Calculated properties

[DFT-r2SCAN] MgMo₂N₃ (space group P6₃/mmc): volume = 9.9 Å³ per atom
[DFT-r2SCAN] pyrite-type osmium ditelluride: volume = 22.3 Å³ per atom [measured: volume 21.81 Å³/atom (diffraction)]
[r2SCAN+rVV10] Sn₄O₃F₂ (space group R3), (01-12) facet: surface energy = 0.25 J/m²
[DFT-r2SCAN] La₂Sc₂Sb₃Te (space group R-3m), (01-18) facet: work function = 3.41 eV
[DFT-r2SCAN] MgAl₃SiN₅ (space group P2₁): electronic permittivity by r2SCAN = 4.15
[DFT-HSE06] Zr₃TiNb₄O₁₂N₄ (space group P1): calculated least direct gap = 3.03 eV, calculated band gap with spin-orbit coupling = 2.90 eV, density = 5.98 g/cm³, energy above competing phases = 41 meV/atom
[r2SCAN+rVV10] K₅(O₂)Br₃ (space group Pcca): density = 2.68 g/cm³, energy above competing phases = 18 meV/atom, cohesive energy = 3.14 eV/atom
[B3LYP] Li₂Ti₃Pd₂AuTlAl₂ (space group Imm2): calculated least direct gap = 1.33 eV, calculated band gap with spin-orbit coupling = 1.29 eV, density = 7.53 g/cm³, energy above competing phases = 55 meV/atom
[DFT-HSE06] In₄Al₂S₉ (space group P6₃cm), carriers: electrons: electron mass in HSE06, in the lightest direction = 0.52 mₑ, electron mass in HSE06, in the heaviest direction = 1.50 mₑ, assured density-of-states mass of the electrons in HSE06 = 1.74 mₑ, complexity factor of the electrons in HSE06 = 4.2, assured complexity factor of the electrons in HSE06 = 4.2, least vertical distance from the electrons' band to the next, near its edge, in HSE06 = 0.00 eV
[DFT-r2SCAN] Mg8Ti3TaCO7N4 (space group P3m1): energy of formation = -2.37 eV per atom
[DFT-r2SCAN] TaWC₂ (space group P4/mmm): density = 15.04 g/cm³, energy above competing phases = 243 meV/atom, cohesive energy = 7.98 eV/atom, states at Fermi level = 0.38 per eV per atom
[r2SCAN+rVV10] ZnBeTeSe (space group R3m): density = 5.21 g/cm³, energy above competing phases = 73 meV/atom, cohesive energy = 3.36 eV/atom
[DFT-r2SCAN] ThInSnSb (space group P2₁/m): density = 8.47 g/cm³, energy above competing phases = 42 meV/atom, cohesive energy = 4.09 eV/atom, states at Fermi level = 0.15 per eV per atom
[DFT-r2SCAN] gallium vanadate (space group Pa-3): volume = 16.1 Å³ per atom
[DFT-r2SCAN] Lu2HfN3 (space group P-3m1): density = 12.56 g/cm³, energy above competing phases = 4 meV/atom, cohesive energy = 6.95 eV/atom, states at Fermi level = 0.16 per eV per atom
[r2SCAN+rVV10 with the gap of HSE06, with independent particles] Mg₃GeSe₄ (space group P4/nmm): film's extinction coefficient k at 193 nm = 2.17, film's refractive index n at 193 nm = 2.31
[r2SCAN+rVV10] zinc zirconate (space group R-3c): bulk modulus = 198 GPa
[DFT-HSE06] Y₃AlPo₆ (space group Cmc2₁): calculated least direct gap = 1.40 eV
[G₀W₀@r2SCAN] GaAl(H2S)BrCl5·H2O (space group P1), gap: G0W0: calculated least direct gap by G0W0, before the exciton = 7.19 eV
[DFT-r2SCAN] Ac₂Ge₂O₇ (space group P2₁/c): electronic permittivity by r2SCAN = 3.29
[DFT-r2SCAN] OsBe (space group P-6m2), (10-12) facet: surface energy = 2.73 J/m²
[DFT-HSE06] kyawthuite (bismuth antimonate): calculated band gap = 4.29 eV
[DFT-r2SCAN] Ba₃Y₂O₆ (space group I4/mmm): electronic permittivity by r2SCAN = 3.86
[DFT-r2SCAN] Y₂ScAlN (space group P4/mmm), (001) facet: surface energy = 1.42 J/m²